WC run on monoclinic Si₂SnGe (Cc, no. 9), +2% uniaxial strain along [001] finished: volume = 24.1 Å³ per atom
r2SCAN meta-GGA run on Nb3Rh (Pm-3n) finished: density of states within about 0.2 eV of the Fermi level = 0.657 states/eV per atom, shear modulus (Hill average) = 93.66 GPa, Young's modulus (Hill average) = 245.3 GPa, elastic constant C11 = 400.6 GPa, elastic constant C12 = 121.5 GPa, elastic constant C44 = 71.35 GPa
DFT (PBEsol) run on monoclinic Sn₃Ge₃S₃TeSe₂ (Cm, no. 8) finished: bulk modulus = 46 GPa
r2SCAN meta-GGA run on monoclinic Rb₂NaInBr₄ (P2/m, no. 10) (remark: without LO-TO splitting) finished: highest zone-center phonon frequency = 124 cm⁻¹
HSE06 hybrid DFT run on trigonal Ta₄Mo₅ (P3̄m1, no. 164) finished: density of states within about 0.2 eV of the Fermi level = 0.497 states/eV per atom
HSE06 hybrid DFT run on orthorhombic dicalcium cuprate (Ca₂CuO₃) (Immm, no. 71), -1% uniaxial strain along [100] finished: volume = 12.4 Å³ per atom [expt.: unstrained Ca2CuO3 (Immm): volume 12.56 Å³/atom (diffraction)]
PET-OMat-S (machine-learned potential) run on trigonal Mg₃Zn₃S₄Te₂ (P3m1, no. 156) finished: formation energy = -0.85 eV per atom
PBEsol+DMFT run on wolframite-type NiMoO4 (P2/c), -3% biaxial strain in the (001) plane (remark: not the ground state) finished: largest lasting moment of a d shell in the paramagnet = 1.810 μB, largest instantaneous moment of a d shell = 1.869 μB
DFT (PBEsol) run on NiAs-type scandium monotelluride (remark: doubtful) finished: mean Fermi velocity = 3.121 10⁵ m/s
DFT-LDA run on LiIn5 (P4/mmm) finished: density of states within about 0.2 eV of the Fermi level = 0.456 states/eV per atom
MACE-MPA-0 (machine-learned potential) run on monoclinic CdSnSiO₅ (C2/c, no. 15), at 16 GPa (remark: without LO-TO splitting) finished: highest zone-center phonon frequency = 988 cm⁻¹
PET-MAD-S 1.6 (machine-learned potential) run on tetragonal Li₂CdSiSe₄ (I4̄, no. 82) finished: lowest optical phonon at the zone centre (negative if imaginary) = 59.65 cm⁻¹
vdW-DF-cx run on cubic barium aluminum tantalate (Ba₂AlTaO₆) (Fm3̄m, no. 225) finished: calculated smallest direct gap = 3.578 eV
DFT-LDA run on cubic ZrV₃ (Fm3̄m, no. 225) finished: density of states within about 0.2 eV of the Fermi level = 1.855 states/eV per atom, mean Fermi velocity = 3.292 10⁵ m/s
DFT (PBEsol) run on Sr2AuP (R3m) finished: calculated band gap = 0.33 eV
r2SCAN meta-GGA run on rhombohedral CdScAsSe (R3m, no. 160) finished: density = 4.530 g/cm³, mean distance to the nearest neighbour = 2.606 Å, lattice constant a = 4.327 Å, lattice constant c = 21.11 Å, mean distance from the Sc site to its 4 nearest neighbours = 2.616 Å
WC run on rock-salt CdS (Fm-3m), +1% uniaxial strain along [110], other dimensions held (remark: doubtful: the gap is so narrow that the bands may be crossed or inverted) finished: calculated smallest direct gap = 1.463 eV [expt.: unstrained CdS (P63mc): band gap 2.42 eV (bulk)]
PET-MAD-S 1.6 (machine-learned potential) run on tetragonal RuPtAl₂ (P4/mmm, no. 123) finished: volume = 13.7 Å³ per atom
optB86b-vdW run on tetradymite-type Bi₂Se₂Te (remark: without LO-TO splitting) finished: highest zone-center phonon frequency = 165 cm⁻¹ [expt.: highest zone-centre phonon 159 cm⁻¹ (rhombohedral tetradymite-type, 300 K, polarised micro-Raman)]
DFT (PBEsol) run on AgZn2AlSe2S2 (Fmm2) finished: formation energy = -0.69 eV per atom
DFT-LDA run on LaPtAsO6 (P312) finished: elastic Debye temperature = 403.7 K
DFT (PBEsol) run on Sn3SiGe4 (Cm), -3% uniaxial strain along [001] finished: volume = 26.4 Å³ per atom
DFT (PBEsol) run on rhombohedral Pb₂Zn₄S₅Se (R3m, no. 160) (remark: without LO-TO splitting) finished: highest zone-center phonon frequency = 325 cm⁻¹
MS0 run on trigonal WRe₃S₆Te₂ (P3m1, no. 156) finished: density of states within about 0.4 eV of the Fermi level = 0.544 states/eV per atom, spin polarisation near the Fermi level = 10.13 %, largest spin moment on one atom = 0.386 μB
PET-OMat-S (machine-learned potential) run on rhombohedral Al₂PAs (R3̄m, no. 166), +2.4% biaxial strain in the (0001) plane finished: lowest optical phonon at the zone centre (negative if imaginary) = 59.75 cm⁻¹
r2SCAN+SOC run on SrCaPt3Zn (R3m), +1.5% uniaxial strain along [1-100], other dimensions held finished: density of states within about 0.2 eV of the Fermi level = 0.282 states/eV per atom, energy relative to the unstrained cell = 2.685 meV/atom, uniaxial stress, positive in tension = 2.924 GPa
DFT-LDA run on tetragonal calcium iodide (CaI₂) (P4₂/mnm, no. 136) finished: formation energy = -1.99 eV per atom [expt.: CaI2 (P-3m1): formation enthalpy -533 kJ/mol (298 K)]
SG4 run on orthorhombic Zr₂Zn₃Si (Pmm2, no. 25) finished: volume = 16.3 Å³ per atom
HSE06 hybrid DFT run on Nb4VCrC2N4 (Cm) finished: volume = 10.0 Å³ per atom
DFT-LDA run on trigonal SnGe₃C₂ (P3m1, no. 156), at 7.5 GPa finished: density of states within about 0.2 eV of the Fermi level = 0.195 states/eV per atom
DFT (PBEsol) run on tetragonal Nb₂RhNiCu₂Al₂ (P4̄m2, no. 115) finished: volume = 13.8 Å³ per atom
r2SCAN meta-GGA run on monoclinic Ag₂In₄Ni₂BiSb₃ (C2, no. 5) finished: density of states within about 0.4 eV of the Fermi level = 0.440 states/eV per atom